Computed values

Within WC, rhombohedral RbSScSe (R3m) (remark: doubtful: it includes the strain energy of another functional's geometry) is found to have a heat of formation of -1.71 eV atom⁻¹.
tetragonal Mo4NbW2 (I4mm) was studied in PET-OMat-S (machine-learned potential) (remark: without LO-TO splitting), where its highest phonon wavenumber at q = 0 (without LO–TO splitting) equals 261 1/cm.
Within hybrid DFT (HSE06), monoclinic HgPbS3SeZn2 (Cm) is found to have a volumetric mass density of 5.576 g cm⁻³, a ⟨d_NN⟩ of 2.441 Å, a unit-cell parameter a of 15.15 Å, a cell parameter along the b axis of 4.034 Å, a lattice parameter c of 8.174 Å and an interaxial angle β in the conventional cell of 121.7 deg.
CO2 (P42/mnm) (at 2 GPa) was studied in DFT (LDA), where its V/N equals 11.1 Å3/atom. Measurements on CO2 (Pa-3) at ambient pressure find a volume of 14.82 Å³/atom (150 K, diffraction).
monoclinic Se6Sn2V (C2/m) (+3% uniaxial deformation along [010], cell otherwise fixed) was studied in rev-vdW-DF2, where its magnetic moment equals 0.08 μ_B/atom.
monoclinic AsOS2Y3 (C2/m) was studied in DFT (r2SCAN) (remark: doubtful: the gap is so narrow that the bands may be crossed or inverted), where its theoretical direct band gap equals 0.015 eV.
Within OFR2, orthorhombic PdSn4 (Ccce) (remark: doubtful) is found to have a density of states within about 0.2 eV of the Fermi energy of 0.411 states/eV per atom.
Within PET-OMat-S (machine-learned potential), orthorhombic Fe2Ga5Sr (Immm) is found to have a heat of formation of -0.19 eV atom⁻¹.
hexagonal delafossite CuO2Sc (+3% [11-20]/[1-100] shear strain) was studied in rigid-ion Morse (force field), where its E(ε) − E(0) equals 0.654 meV/atom and its σ_shear equals 1.941 GPa.
P4Te3 (R-3m) was studied in rev-vdW-DF2, where its V/N equals 22.6 Å3/atom.
orthorhombic GaInSTe (Ima2) (pressurized to 3 GPa) was studied in DFT (LDA) (remark: doubtful: the gap is so narrow that the bands may be crossed or inverted), where its theoretical direct band gap equals 0.112 eV.
tetragonal Fe3MoTa4 (I4/mmm) was studied in GAM, where its magnetic moment equals 0.41 μ_B/atom.
Within DFT (PBEsol), monoclinic CoPd6PtSi8 (Pm) (at the lattice parameters of CoPtNi6Si8) is found to have a density of states within about 0.4 eV of the Fermi energy of 0.210 states/eV per atom.
rhombohedral CaSe2Y (R-3m) (under biaxial strain of +4.5% in the (0001) plane) was studied in hybrid DFT (HSE06), where its density of states within about 0.2 eV of the Fermi energy equals 0.382 states/eV per atom and its mean Fermi velocity ⟨v_F⟩ equals 6.138 10⁵ m/s.
trigonal S5Se2TeZn8 (P3m1) (under biaxial strain of +1.5% in the (0001) plane) was studied in DFT (r2SCAN), where its strain perpendicular to the (0001) plane equals -0.880 %.
Within DFT (r2SCAN), rhombohedral Ca2PtRh3 (R-3m) (pressurized to 2.5 GPa) is found to have a theoretical E_g of 0.00 eV.